Within LDA, ordered Hg0.5Zn0.5Te (P3m1, #156) (remark: without LO-TO splitting) is found to have a highest optical phonon frequency at Γ of 181 1/cm.
Within PET-OMAD-S (machine-learned potential), gallium monosulfide (R3m, #160) (remark: doubtful: it includes the strain energy of another functional's geometry) is found to have an E − E(P-6m2) of 0.07 meV per atom.
MnAu (Pm-3m) was studied in MS2, where its density of states within about 0.4 eV of the Fermi energy equals 0.460 states/eV per atom and its maximum atom-resolved spin moment equals 3.884 Bohr magnetons. When MnAu (distorted CsCl type, P4/mmm) is measured, the ordered moment is 3.5 μB (for Mn).
Within PBE0@PBE, WN2 (P63/mmc) (+2.4% uniaxial strain along [0001], other dimensions held) is found to have a theoretical band gap of 2.3 eV.
HfPtS2Te2 (Pm) (-2% biaxial strain in the (001) plane) was studied in rev-vdW-DF2, where its volume per atom equals 24 A^3/atom.
L12 Pd3Fe (biaxially strained by +2.4% in the (001) plane, cell otherwise fixed) was studied in PBE, where its density of states within about 0.2 eV of the Fermi energy equals 0.855 states/eV per atom, its average electron speed at the Fermi level equals 3.065 10⁵ m/s, its near-E_F spin polarization equals -47.28 % and its maximum atom-resolved spin moment equals 3.349 Bohr magnetons. Experiment gives unstrained Pd3Fe (Cu3Au type, Pm-3m) an ordered moment of 2.86 μB (for Fe).
Within PBE, SiC (P-6m2) is found to have a volume per atom of 9 A^3/atom. As measured, SiC (R3m) has a volume of 10.35 Å³/atom (diffraction).
B2 WMo (Pm-3m) was studied in LDA (VWN), where its density of states within about 0.2 eV of the Fermi energy equals 0.539 states/eV per atom.
wurtzite CdS (P63mc) (+2% biaxial strain in the (10-10) plane, other dimensions held) was studied in HSE06@PBE, where its theoretical band gap equals 2.0 eV. As measured, unstrained CdS (greenockite, P63mc) has a band gap of 2.4 eV.
Within PBEsol, beta-MoSi2 (P6222) (+2.4% uniaxial strain along [1-100], other dimensions held) (remark: without LO-TO splitting) is found to have a highest optical phonon frequency at Γ of 409 1/cm. Experiment gives unstrained MoSi2 (I4/mmm) a highest zone-centre phonon of 440 cm⁻¹ (Raman scattering).
Within PBEsol, VTaO4 (Cmc21, #36) (under 5 GPa) is found to have an a of 3.480 angstrom, a cell length b of 15.74 angstrom, a c of 4.759 angstrom, a density ρ of 7.540 g/cc, an avg. NN distance r_NN of 1.937 angstrom and a mean V-site bond distance (CN = 7) of 2.092 angstrom.
Within WC, a 2D form of ordered FeS0.5Te0.5 is found to have a density of states within about 0.2 eV of the Fermi energy of 0.727 states/eV per atom.
Within SCAN, SrPbTi2O6 (P4mm, #99) (cell parameters taken from CaPbTi2O6) is found to have a theoretical smallest valence-to-conduction band gap at the same k-point of 2.587 eV.
Within PBE+D3(BJ), WMoS3Se (P3m1, #156) (biaxially strained by +3% in the (0001) plane, cell otherwise fixed) is found to have an E_strained − E_unstrained of 25.88 meV per atom and an avg. in-plane stress (+ = tension) of 7.444 GPa.
Within rSCAN, a 2D form of GeSc2SeTe3 (remark: doubtful) is found to have an electron work function of 5.1 eV.
Within MACE-MPA-0 (machine-learned potential), baddeleyite-type titanium(IV) oxide is found to have a lowest optical-branch frequency at the BZ center (negative for an imaginary mode) of 98.68 1/cm.
YPt2Ga2 (I4/mmm) (-4.5% biaxial strain in the (110) plane) was studied in RPBE, where its density of states within about 0.2 eV of the Fermi energy equals 0.492 states/eV per atom.
Fe3Pt3Pd2Ni4 (Pmm2) was studied in PBE, where its a equals 3.758 angstrom, its cell length b equals 3.781 angstrom, its c equals 11.19 angstrom, its density ρ equals 12.54 g/cc, its avg. NN distance r_NN equals 2.580 angstrom and its shortest Fe–X distance (X in the first shell) equals 2.482 angstrom.
Within GLLB-SC, Ba2ZrTiO6 (P4/mmm, #123) (+2% equibiaxial strain in (110)) (remark: doubtful) is found to have a direction-averaged hole mass m_h (harmonic mean) of 1.746 m₀.
BaSrHfSnO6 (Pmmm) was studied in HSE06@PBE, where its theoretical band gap equals 5.3 eV.
Ba2NbZrO6 (P4/mmm, #123) was studied in PET-MAD-S 1.6 (machine-learned potential), where its volume per atom equals 14 A^3/atom.
CaMnSe3 (I4/m, #87) was studied in SevenNet-l3i5 (machine-learned potential) (remark: not the ground state; doubtful: it relaxed to a cell whose proportions differ from the given one's by over 8%), where its ΔH_f equals -0.9 eV per atom.
Within BLYP, CdNi2O4 (Fd-3m, #227) is found to have a total magnetic moment per atom of 0.3 Bohr magnetons per atom.
Within HSE06@PBE, H2Se (P42nm) is found to have a theoretical band gap of 4.6 eV.